Computed values

tetragonal Ru₅CoTa₂ (space group No. 139), at 3 GPa; GGA-PBEsol; theoretical band gap 0.00 eV
tetragonal Cu₄Zr₆TiSc (space group No. 107); r²SCAN (remark: without LO-TO splitting); highest zone-center phonon 248 cm⁻¹
orthorhombic ZnHg₂PbTe₂S₂ (space group No. 25); PBE0; theoretical band gap 1.30 eV
Zr3Zn (space group Pmmm); GGA-PBEsol; volume 19.8 Å³ per atom
monoclinic Bi₅Ti₂S₁₂ (space group No. 12); GGA-PBEsol; bulk modulus 54 GPa
tetragonal AlAgCa₂S₄ (space group No. 121); r2SCAN+D3(BJ); formation energy -1.57 eV per atom
L12 AgPt₃ (space group No. 221), +1.6% [001] uniaxial strain; rVV10; density of states within about 0.2 eV of the Fermi level 1.003 states/eV per atom; mean Fermi velocity 3.928 10⁵ m/s; energy relative to the unstrained cell 1.271 meV/atom; uniaxial stress, positive in tension 1.547 GPa
ZnGa2GeN4 (space group Pmm2), on the lattice of ZnGa2SnN4; HSE; theoretical band gap 1.35 eV; vs observed: unstrained ZnGa2GeN4 (alloy, P63mc): band gap = 3.02 eV
Y3HfAl8 (space group P3m1); r²SCAN; density of states within about 0.4 eV of the Fermi level 0.459 states/eV per atom
ZrNbRu (space group I4mm); HISS; elastic Debye temperature 447.5 K
K2AcScSe4 (space group P2/m), on the lattice of K2AcYSe4; GGA-PBEsol; static dielectric constant 22.1
CsRbIn2O2 (space group Cm); GGA-PBEsol; lowest optical phonon at the zone centre (negative if imaginary) 50.47 cm⁻¹; mean electronic relative permittivity 5.861; long-wavelength refractive index (mean over directions) 2.421
orthorhombic InNi₂Zn (space group No. 25), keeping the ZnPt₂In lattice; r²SCAN; lowest optical phonon at the zone centre (negative if imaginary) 32.91 cm⁻¹
LaTi2GaC (space group P4/mmm); r²SCAN; volume 19.1 Å³ per atom
orthorhombic HfBa₂OS₃ (space group No. 71); PBEsol+U; hole mass (harmonic mean over directions) 0.599 m_e; shear modulus (Hill average) 38.18 GPa; Young's modulus (Hill average) 98.07 GPa; Poisson's ratio (Hill average) 0.284; longitudinal speed of sound in a polycrystal 4.708 km/s
monoclinic TiHfSe₂Te₂ (space group No. 6), (100) biaxial strain, ε = +1%; rVV10; lowest optical phonon at the zone centre (negative if imaginary) 59.30 cm⁻¹